First-principles data

According to PBEsol, a sheet of W4Te3S5 (-0.75% biaxial strain in its plane) has a density of states within about 0.2 eV of the Fermi level of 0.256 states/eV per atom, an energy relative to the unstrained cell of 1.973 meV/atom and a mean in-plane stress, positive in tension of -1.074 N/m.
At the PBE+D4 level, In4P2AsSb (space group Pmm2) (+0.75% uniaxial strain along [010]) shows a volume of 28.9 Å³ per atom.
According to PET-MAD-S 1.6 (machine-learned potential), InGaNAs (space group P3m1) (+0.8% biaxial strain in the (0001) plane) has a volume of 19.2 Å³ per atom.
Experimentally, Al (Fm-3m) has a volume of 16.60 Å³/atom (diffraction). At the PBE level, hcp Al (space group P63/mmc) shows a volume of 16.6 Å³ per atom.
At the PET-OMat-S (machine-learned potential) level, Mo$_3$RuPt$_2$Si$_3$ (space group P3m1) shows a volume of 16.9 Å³ per atom.
At the LDA level, Pb$_2$ZnF$_6$ (space group I4/mmm) shows an elastic constant C13 of 73.14 GPa, an elastic constant C33 of 97.02 GPa and an elastic constant C44 of 21.65 GPa.
At the PET-MAD-S 1.6 (machine-learned potential) level, GeSc$_2$Se$_2$Te$_2$ (space group R3m) shows an energy of formation of -0.54 eV per atom.
At the r²SCAN level, ordered MgSi$_{0.5}$Ge$_{0.5}$N$_2$ (space group Pc) ((010) biaxial strain, ε = -0.75%) shows a computed smallest direct gap of 4.297 eV.
At the r²SCAN level, YAl2InN4 (space group P2/m) shows an elastic Debye temperature of 686.0 K.
At the PBE level, SnSSe (space group R3m) shows a density of states within about 0.2 eV of the Fermi level of 0.322 states/eV per atom and a mean Fermi velocity of 5.577 10⁵ m/s.
At the r²SCAN level, Ti2TaNbAl12 (space group Pmmm) shows a volume of 15.7 Å³ per atom.
According to HSE06@PBE, ordered LiNb$_{0.5}$Ta$_{0.5}$O$_3$ (space group R$\bar{3}$) has a computed band gap of 4.73 eV.
Experiment gives CdS (P63mc) a band gap of 2.42 eV (wurtzite, at Γ). At the PBEsol0 level, wurtzite CdS shows a computed smallest direct gap of 2.578 eV.
At the LDA level, Ge$_2$Ga$_2$Te$_5$ (space group P$\bar{3}$m1) shows a volume of 25.3 Å³ per atom.
According to PBE+U, Eu$_2$Ir$_3$Zn$_{10}$ (space group P4/mbm) has an energy of formation of -0.24 eV per atom.
According to LDA, A15 V$_3$Ge (space group Pm$\bar{3}$n) has a density of states within about 0.2 eV of the Fermi level of 1.518 states/eV per atom.
According to LDA, PbRu$_3$O$_8$ (space group Cmmm) ((001) biaxial strain, ε = -1.5%) has a density of states within about 0.4 eV of the Fermi level of 0.545 states/eV per atom, an energy relative to the unstrained cell of 5.141 meV/atom and a mean in-plane stress, positive in tension of -4.576 GPa.
At the PET-MAD-S 1.6 (machine-learned potential) level, half-Heusler TiNiSi ((110) biaxial strain, ε = -2.4%) shows an energy relative to the unstrained cell of 19.05 meV/atom and a mean in-plane stress, positive in tension of -9.515 GPa.
According to MACE-MPA-0 (machine-learned potential), CuAu-ordered GaAlAs2 (space group P-4m2) (+3% uniaxial strain along [100], other dimensions held) has an energy relative to the unstrained cell of 8.073 meV/atom and a uniaxial stress, positive in tension of 3.524 GPa.
At the PET-OMAD-S (machine-learned potential) level, Sc$_5$AlN$_6$ (space group P$\bar{6}$m2) (remark: without LO-TO splitting) shows a top optical phonon of 758 cm⁻¹.
At the PBEsol level, ThSbTe (space group P4/nmm) ((100) biaxial strain, ε = +2%) (remark: doubtful) shows a density of states within about 0.2 eV of the Fermi level of 0.504 states/eV per atom.
At the HSEsol level, Mn2SSe (space group R-3m) (spins ferromagnetic) shows a largest spin moment on one atom of 4.457 μB.
At the LDA level, LaFeS3 (space group Pm-3m) shows a net moment of 0.52 μB per atom.
According to PBEsol, Cr4S3Se3 (space group R3) (+0.8% uniaxial strain along [0001]) has a largest spin moment on one atom of 2.590 μB, an energy relative to the unstrained cell of 0.217 meV/atom and a uniaxial stress, positive in tension of 0.591 GPa.